Computed values

Calculations on orthorhombic MoW in Cmmm with LDA (remark: without LO-TO splitting) yield a highest optical phonon frequency at Γ of 257 cm⁻¹. Calculations on SrCaO2 in R-3m (at 6 GPa) with r2SCAN (remark: without LO-TO splitting) yield a highest optical phonon frequency at Γ of 485 cm⁻¹. Calculations on trigonal ScBN₂ in P3m1 with PBEsol (remark: without LO-TO splitting) yield a highest optical phonon frequency at Γ of 1064 cm⁻¹. With GFN1-xTB (tight binding), we obtain for rhombohedral Co₄GeSi₃ in R3 (at 3 GPa) (remark: without LO-TO splitting) a highest optical phonon frequency at Γ of 426 cm⁻¹. With rVV10, we obtain for WMoO6 in Pm (+2.4% uniaxial strain along [010], other dimensions held) (remark: without LO-TO splitting) a highest optical phonon frequency at Γ of 999 cm⁻¹. Calculations on tetragonal SnCO₄ in I4̄ (-2.4% biaxial strain in the (001) plane) with PBE (remark: without LO-TO splitting) yield a highest optical phonon frequency at Γ of 952 cm⁻¹. Calculations on Hf2ZrSe6 in P-3m1 with SevenNet-0+D3(BJ) (machine-learned potential) (remark: without LO-TO splitting) yield a highest optical phonon frequency at Γ of 248 cm⁻¹. In experiments on unstrained Ge (4-layer polytype, P63/mmc), the highest zone-centre phonon is 299 cm⁻¹ (powder, Raman). Calculations on lonsdaleite germanium (-1.6% biaxial strain in the (10-10) plane) with PBEsol (remark: doubtful: the k-mesh, or the interpolation on it, may be too coarse; without LO-TO splitting) yield a highest optical phonon frequency at Γ of 295 cm⁻¹. With r2SCAN+D3(BJ), we obtain for trigonal SnSi₇C₈ in P3m1 (-3% uniaxial strain along [0001]) (remark: without LO-TO splitting) a highest optical phonon frequency at Γ of 1012 cm⁻¹. With PBE, we obtain for tetragonal PbCaTe₂ in P4/mmm (+0.8% biaxial strain in the (001) plane) (remark: without LO-TO splitting) a highest optical phonon frequency at Γ of 144 cm⁻¹. As measured, BN (hexagonal, AA' stacking, P63/mmc) has a highest zone-centre phonon of 1366 cm⁻¹ (Raman spectroscopy). With GFN1-xTB (tight binding), we obtain for w-BN in P63mc (remark: without LO-TO splitting) a highest optical phonon frequency at Γ of 1034 cm⁻¹. With GFN1-xTB (tight binding), we obtain for Ga4PAs2Sb in I-42m (on the lattice of In4PAs2Sb) (remark: without LO-TO splitting) a highest optical phonon frequency at Γ of 220 cm⁻¹. As measured, Si0.5Ge0.5 (diamond-type random alloy, Fd-3m) has a highest zone-centre phonon of 490 cm⁻¹ (film, 300 K, Raman scattering). Calculations on SiGe in Ama2 with Tersoff (force field) (remark: without LO-TO splitting) yield a highest optical phonon frequency at Γ of 497 cm⁻¹. With PET-OMAD-S (machine-learned potential), we obtain for tetragonal silver gallium ditelluride in I4̄2d (remark: without LO-TO splitting) a highest optical phonon frequency at Γ of 199 cm⁻¹. With GFN1-xTB (tight binding), we obtain for orthorhombic B₄P₂AsSb in Pmm2 (remark: without LO-TO splitting) a highest optical phonon frequency at Γ of 743 cm⁻¹. With SevenNet-0 (machine-learned potential), we obtain for monoclinic Au₃Li₂F₆ in C2/m (remark: without LO-TO splitting) a highest optical phonon frequency at Γ of 482 cm⁻¹.